Calculated properties

[r2SCAN] BaLaZn2Si2 [P-3m1]: density = 5.20 g/cm³, energy above competing phases = -1 meV/atom, cohesive energy = 3.64 eV/atom, states at Fermi level = 0.57 per eV per atom
[r2SCAN+rVV10] (311)-oriented orthorhombic SO2F2 surface [#42]: surface energy = 0.1 J/m²
[r2SCAN] triclinic KTl3MnV2TeO12 [#1]: largest atomic moment = 2.53 μB, magnetisation = 0.00 T, lead of parallel spins over the best other order = -2 meV per magnetic atom
[PBEsol] (001)-oriented orthorhombic Hf3GeSi5 surface [#63]: surface energy = 1.6 J/m²
[r2SCAN] orthorhombic Co-Fe-Tl compound Co2FeTl [#63]: density = 10.92 g/cm³, energy above competing phases = 418 meV/atom, cohesive energy = 3.74 eV/atom, states at Fermi level = 0.58 per eV per atom
[r2SCAN] monoclinic LiCaMgSiN3 [#12]: energy of formation = -1.2 eV per atom
[r2SCAN+rVV10] BeSnP2 [I-42d]: energy of formation = -0.3 eV per atom
[HSE06] LuYCl6 [R-3]: calculated least direct gap = 6.26 eV
[r2SCAN] cubic Co-Fe-Ga compound Co2FeGa [#225]: bulk modulus = 203 GPa
[r2SCAN] rhombohedral Sc6As5Se [#160]: shear modulus = 61 GPa, Young's modulus = 149 GPa
[r2SCAN] rhombohedral CoAl3O6 (cobalt aluminum oxide) [#146]: density = 4.60 g/cm³, energy above competing phases = 24 meV/atom, cohesive energy = 6.04 eV/atom
[r2SCAN] L21 Co2FeAl: energy of formation = -0.4 eV per atom [experiment: Co2FeAl (alloy, Pm-3m): formation enthalpy -90 kJ/mol (298 K, high-temperature direct synthesis calorimetry)]